CoHf2P (Amm2, no. 38); HISS; density of states N(E) averaged over approximately EF ± 0.2 eV 0.608 states/eV per atom; average Fermi velocity 3.511 10⁵ m/s
MnP-type PdSi (Pnma); MS0; density of states N(E) averaged over approximately EF ± 0.2 eV 0.261 states/eV per atom
AlCuTi (Imma, no. 74); r2SCAN meta-GGA; density of states N(E) averaged over approximately EF ± 0.2 eV 0.480 states/eV per atom; spin polarization P close to the Fermi level 8.89 %; largest local magnetic moment (spin contribution) 1.070 Bohr magnetons
AlAu3Sc4 (R-3m, no. 166), under 3 GPa pressure; r²SCAN+D3(BJ)-ATM; density of states N(E) averaged over approximately EF ± 0.2 eV 0.611 states/eV per atom
β-erbium dihydride, ε_biax = +2% in the (110) plane, all other strains zero; PBEsol+SOC; density of states N(E) averaged over approximately EF ± 0.2 eV 1.954 states/eV per atom; largest local magnetic moment (spin contribution) 2.370 Bohr magnetons; maximum absolute local orbital moment 3.399 Bohr magnetons; vs lab value: unstrained ErH2 (Fm-3m): ordered moment = 2.75 μB (powder, for Er, 166Er Mössbauer hyperfine field)
dimolybdenum carbide (Pnnm, no. 58); HSE06 hybrid DFT; density of states N(E) averaged over approximately EF ± 0.2 eV 0.464 states/eV per atom
CoHf4P (I422, no. 97); HSE06 hybrid DFT; density of states N(E) averaged over approximately EF ± 0.2 eV 0.463 states/eV per atom
InSc2Mg (Fm-3m, no. 225); SCAN; density of states N(E) averaged over approximately EF ± 0.2 eV 0.827 states/eV per atom; average Fermi velocity 2.553 10⁵ m/s
VIr5 (P4/mmm), on the lattice of VPt5; TM; density of states N(E) averaged over approximately EF ± 0.2 eV 0.947 states/eV per atom
AlCuNi2 (Fm-3m, no. 225); WC; density of states N(E) averaged over approximately EF ± 0.2 eV 0.574 states/eV per atom; average Fermi velocity 4.789 10⁵ m/s; ΔE relative to P4/mmm 35.98 meV atom⁻¹
Zr3S4Te2 (P3m1, no. 156); HSE06 hybrid DFT; density of states N(E) averaged over approximately EF ± 0.2 eV 0.126 states/eV per atom
Sn4Rh4CaSr (Cmmm, no. 65), +3% axial strain in the [001] direction; r²SCAN+rVV10; density of states N(E) averaged over approximately EF ± 0.2 eV 0.450 states/eV per atom
Ni2ScB2 (C2/c, no. 15), with the lattice vectors of YNi2B2; r2SCAN meta-GGA; density of states N(E) averaged over approximately EF ± 0.2 eV 0.471 states/eV per atom
B5N4As (Imm2, no. 44); r²SCAN+rVV10; density of states N(E) averaged over approximately EF ± 0.2 eV 0.016 states/eV per atom
SnZn2Ca (Fm-3m, no. 225); r2SCAN meta-GGA; density of states N(E) averaged over approximately EF ± 0.2 eV 0.241 states/eV per atom; unscreened plasma energy averaged over polarisation directions 6.251 eV; direction-averaged ρλ 14.62 10⁻¹⁶ Ω m²
Hf2RuN3 (Immm), on the lattice of Hf2NbN3; r²SCAN+SOC; density of states N(E) averaged over approximately EF ± 0.2 eV 0.236 states/eV per atom
InPt2Mg (Pmm2, no. 25); WC; density of states N(E) averaged over approximately EF ± 0.2 eV 0.275 states/eV per atom; average Fermi velocity 10.17 10⁵ m/s
Al2AgZr (P4/mmm, no. 123); DFT-LDA; density of states N(E) averaged over approximately EF ± 0.2 eV 0.378 states/eV per atom; average Fermi velocity 5.836 10⁵ m/s
GaInPt5 (P4/mmm, no. 123); r2SCAN meta-GGA; density of states N(E) averaged over approximately EF ± 0.2 eV 0.641 states/eV per atom
Ti3HfP2 (I4mm, no. 107); r2SCAN meta-GGA; density of states N(E) averaged over approximately EF ± 0.2 eV 0.502 states/eV per atom; unscreened plasma energy averaged over polarisation directions 3.679 eV; in-plane Drude plasma frequency 4.243 eV; c-axis Drude plasma frequency 2.146 eV; direction-averaged ρλ 15.84 10⁻¹⁶ Ω m²; basal-plane ρλ 12.02 10⁻¹⁶ Ω m²
TaSi (P-6m2, no. 187), with the lattice vectors of TaAs; vdW-DF3-opt2; density of states N(E) averaged over approximately EF ± 0.2 eV 1.129 states/eV per atom; average Fermi velocity 2.841 10⁵ m/s
Pt2Nb3Mo3 (R32, no. 155); DFT (PBEsol) (remark: doubtful: the average over energy may be far from the value at the Fermi level itself, and can even change the other way); density of states N(E) averaged over approximately EF ± 0.2 eV 1.228 states/eV per atom
GaAlY (P-6m2, no. 187); r2SCAN meta-GGA; density of states N(E) averaged over approximately EF ± 0.2 eV 0.448 states/eV per atom; average Fermi velocity 6.137 10⁵ m/s; unscreened plasma energy averaged over polarisation directions 4.787 eV; in-plane Drude plasma frequency 4.577 eV; c-axis Drude plasma frequency 5.182 eV; direction-averaged ρλ 14.17 10⁻¹⁶ Ω m²
CuZnLaCa (P3m1, no. 156); r²SCAN+SOC; density of states N(E) averaged over approximately EF ± 0.2 eV 0.738 states/eV per atom